{"compound": "CdSn3S4", "space_group": "R-3m", "method": "MACE-MPA-0 (machine-learned potential)", "cell volume per atom [Å³ per atom]": 24.0}
{"compound": "InGa3N4", "space_group": "Amm2", "system": "-1% biaxial strain in the (010) plane", "method": "PET-OMat-S+D3(BJ) (machine-learned potential)", "cell volume per atom [Å³ per atom]": 12.4}
{"compound": "W2V3C5", "space_group": "I-4m2", "method": "DFT (LDA)", "cell volume per atom [Å³ per atom]": 11.6}
{"compound": "rutile TiO2", "space_group": "P42/mnm", "method": "SevenNet-l3i5 (machine-learned potential)", "cell volume per atom [Å³ per atom]": 10.7, "observed": "volume = 10.41 Å³/atom (diffraction)"}
{"compound": "Fe14CoNi", "space_group": "Cmmm", "system": "under biaxial strain of -1% in the (001) plane", "method": "SevenNet-0 (machine-learned potential)", "cell volume per atom [Å³ per atom]": 11.5}
{"compound": "CoNiPAs", "space_group": "Pmm2", "system": "pressure: 4 GPa", "method": "DFT-PBEsol", "cell volume per atom [Å³ per atom]": 12.4}
{"compound": "Mn2FeCo", "space_group": "Pmmm", "method": "SevenNet-l3i5 (machine-learned potential)", "remark": "doubtful: it relaxed to a cell whose proportions differ from the given one's by over 8%", "cell volume per atom [Å³ per atom]": 10.6}
{"compound": "VF2Cl", "space_group": "P4/mmm", "system": "+1.5% biaxial strain in the (110) plane", "method": "DFT-PBE", "cell volume per atom [Å³ per atom]": 18.4}
{"compound": "Ca2MnMoO6", "space_group": "R-3m", "method": "PBE+U", "cell volume per atom [Å³ per atom]": 13.1}
{"compound": "Hg3S2Se", "space_group": "I-4m2", "method": "Stillinger-Weber (force field)", "cell volume per atom [Å³ per atom]": 26.1}
{"compound": "Si2P2O", "space_group": "Cmc21", "system": "-1% biaxial strain in the (001) plane", "method": "PBE+D4", "cell volume per atom [Å³ per atom]": 17.1}
{"compound": "IrCoSi2", "space_group": "Pmc21", "method": "MACE-MPA-0 (machine-learned potential)", "cell volume per atom [Å³ per atom]": 13.0}
{"compound": "TiSi2O6", "space_group": "C222", "method": "optB88-vdW", "cell volume per atom [Å³ per atom]": 15.9}
{"compound": "Mg3ZnO4", "space_group": "Pm-3m", "system": "+0.5% uniaxial strain along [110]", "method": "rigid-ion Morse (force field)", "cell volume per atom [Å³ per atom]": 9.4}
{"compound": "CaGa2Al2", "space_group": "C2/m", "method": "SevenNet-l3i5 (machine-learned potential)", "cell volume per atom [Å³ per atom]": 21.0, "observed": "CaGa2Al2 (I4/mmm): volume = 20.16 Å³/atom (diffraction)"}
{"compound": "Ga3Al2As4Bi", "space_group": "R3m", "method": "DFT-PBE", "cell volume per atom [Å³ per atom]": 25.4}
{"compound": "Ti2NbN3", "space_group": "I4/mmm", "system": "under biaxial strain of +1.5% in the (001) plane", "method": "PET-OMat-S (machine-learned potential)", "cell volume per atom [Å³ per atom]": 10.4}
{"compound": "BaPbTeSe", "space_group": "R3m", "system": "under uniaxial strain of -0.5% in the [0001] direction", "method": "PET-OMAD-S (machine-learned potential)", "cell volume per atom [Å³ per atom]": 34.7}
{"compound": "W2MoSi6", "space_group": "C222", "method": "DFT (LDA)", "cell volume per atom [Å³ per atom]": 13.1}
{"compound": "TaNb2C3", "space_group": "Immm", "method": "SevenNet-0 (machine-learned potential)", "cell volume per atom [Å³ per atom]": 11.4}
{"compound": "SnSi3Ge4", "space_group": "Pmm2", "system": "under biaxial strain of +1% in the (001) plane", "method": "DFT-PBE", "cell volume per atom [Å³ per atom]": 24.1}
{"compound": "Mg10GeBi", "space_group": "C2", "system": "pressure: 3 GPa", "method": "MACE-MPA-0 (machine-learned potential)", "cell volume per atom [Å³ per atom]": 21.5}
{"compound": "Cs2NaInF6", "space_group": "Fm-3m", "method": "DFT-PBE", "cell volume per atom [Å³ per atom]": 18.6, "observed": "volume = 17.65 Å³/atom (diffraction)"}
{"compound": "GeSi7C7Sn", "space_group": "P3m1", "system": "+1% uniaxial strain along [0001]", "method": "MACE-MPA-0 (machine-learned potential)", "cell volume per atom [Å³ per atom]": 12.3}
{"compound": "TaCSi", "space_group": "P3212", "method": "DFT-r2SCAN", "cell volume per atom [Å³ per atom]": 12.0}
{"compound": "Fe3Co", "space_group": "Cmmm", "system": "under uniaxial strain of -0.75% in the [001] direction", "method": "SevenNet-l3i5 (machine-learned potential)", "cell volume per atom [Å³ per atom]": 11.2}
{"compound": "CsTlCl3", "space_group": "Fm-3m", "method": "PET-OMAD-S (machine-learned potential)", "cell volume per atom [Å³ per atom]": 33.6}
{"compound": "ScNi6AsP3", "space_group": "P-6m2", "system": "under uniaxial strain of -2.4% in the [0001] direction", "method": "PET-OMAD-S (machine-learned potential)", "cell volume per atom [Å³ per atom]": 12.0}
{"compound": "InGa2As2Sb", "space_group": "Imm2", "system": "under biaxial strain of -2% in the (001) plane", "method": "DFT-PBEsol", "cell volume per atom [Å³ per atom]": 25.7}
{"compound": "ZrMoN2", "space_group": "R-3m", "method": "PET-OMAD-S (machine-learned potential)", "cell volume per atom [Å³ per atom]": 10.7}
{"compound": "GaAlSb2", "space_group": "P3m1", "system": "under biaxial strain of -3% in the (11-20) plane", "method": "DFT (LDA)", "cell volume per atom [Å³ per atom]": 27.0}
{"compound": "Zr2CoCu", "space_group": "Pm", "method": "DFT-PBEsol", "cell volume per atom [Å³ per atom]": 16.4}